DFT-LDA run on SrC2 [P42/mnm] finished: formation energy per atom = 0.2 eV/atom; vs experiment: SrC2 (tetragonal, I4/mmm): formation enthalpy = -84.5 kJ/mol (298 K)
SevenNet-0 (machine-learned potential) run on ZrYB4 [Immm, orthorhombic] finished: formation energy per atom = -0.8 eV/atom
optB88-vdW run on tetragonal LaVO4 [I41/amd] (remark: doubtful: it includes the strain energy of another functional's geometry) finished: formation energy per atom = -3.4 eV/atom
r2SCAN+D3(BJ)-ATM run on Li6PO5I [F-43m, cubic] finished: formation energy per atom = -2.3 eV/atom
GGA-PBEsol run on GaPdRuTi [I-4m2, tetragonal] finished: formation energy per atom = -0.7 eV/atom
AM05 run on La2CaTe3 [P-3m1, trigonal] finished: formation energy per atom = -1.6 eV/atom
r²SCAN run on CdMg3Se2STe [Cm] finished: formation energy per atom = -1.2 eV/atom
r2SCAN+rVV10 run on WTiSeTe3 [P3m1, trigonal] finished: formation energy per atom = -0.5 eV/atom
HSE run on PbSn3Mg2As4 [Pm, monoclinic] finished: formation energy per atom = -0.2 eV/atom
PET-OMAD-S (machine-learned potential) run on Mg2SnTl2Te4 [C2/m, monoclinic] finished: formation energy per atom = -0.5 eV/atom
PET-OMat-S (machine-learned potential) run on Pd4Eu2AsP3 [Amm2, orthorhombic] finished: formation energy per atom = -0.9 eV/atom
PET-OMAD-S (machine-learned potential) run on CuAuLa2Ge2 [P3m1, trigonal] finished: formation energy per atom = -0.8 eV/atom
GGA-PBEsol run on PbGeSi6 [R3m, rhombohedral] finished: formation energy per atom = 0.2 eV/atom
WC run on ordered Mg0.75Zn0.25Te [R-3m, rhombohedral] finished: formation energy per atom = -0.7 eV/atom
r²SCAN run on Cs3ClBr2 [P-3m1, trigonal] finished: formation energy per atom = -2.2 eV/atom
r2SCAN+SOC run on TaHfCS [P-6m2, hexagonal] finished: formation energy per atom = -1.2 eV/atom
SCAN+rVV10 run on SnLa2SrO6 [R3, rhombohedral] finished: formation energy per atom = -3.1 eV/atom
vdW-DF3-opt1 run on HgZnS2 [Pna21] finished: formation energy per atom = -0.5 eV/atom
GGA-PBEsol run on SnInAuCu3 [P3m1, trigonal] finished: formation energy per atom = 0.0 eV/atom
SG4 run on Li2ThSr2S5 [C2/m, monoclinic] finished: formation energy per atom = -1.8 eV/atom
r²SCAN run on Al2ZnCuBa2 [P-6m2, hexagonal] finished: formation energy per atom = -0.1 eV/atom
optPBE-vdW run on Pd3Nb3Ti3ZrHf2 [Cmm2, orthorhombic] finished: formation energy per atom = -0.3 eV/atom
HSE run on ordered Sn0.3Ge0.3Si0.4 [R3m, rhombohedral] finished: formation energy per atom = 0.1 eV/atom
r²SCAN run on CdCaBaP2 [Cmc21, orthorhombic] finished: formation energy per atom = -1.1 eV/atom
PET-OMat-S (machine-learned potential) run on AlZnTa [P4/nmm, tetragonal] finished: formation energy per atom = -0.1 eV/atom
rMS-RPBEl run on GaAlIn2S4 [I-42m, tetragonal] finished: formation energy per atom = -0.6 eV/atom
r2SCAN+D3(BJ) run on Ca2NaAsO [P4/mmm, tetragonal] finished: formation energy per atom = -1.9 eV/atom
PET-OMAD-S (machine-learned potential) run on ordered Sn0.2Ge0.4Si0.4 [Imm2, orthorhombic] finished: formation energy per atom = 0.1 eV/atom
RPA@r2SCAN run on ZnRh2Nb [I4/mmm, tetragonal] finished: formation energy per atom = -0.6 eV/atom
SevenNet-l3i5 (machine-learned potential) run on Ga2Al2SrS7 [P-1, triclinic] finished: formation energy per atom = -1.1 eV/atom
GGA-PBEsol run on NiP2 [Pnnm, orthorhombic] finished: formation energy per atom = -0.5 eV/atom; vs experiment: NiP2 (C2/c): formation enthalpy = -0.4457 eV/atom (powder, thermochemical tables)
PET-MAD-S 1.6 (machine-learned potential) run on ordered SrGa1.5Al0.5 [Cm, monoclinic] finished: formation energy per atom = -0.5 eV/atom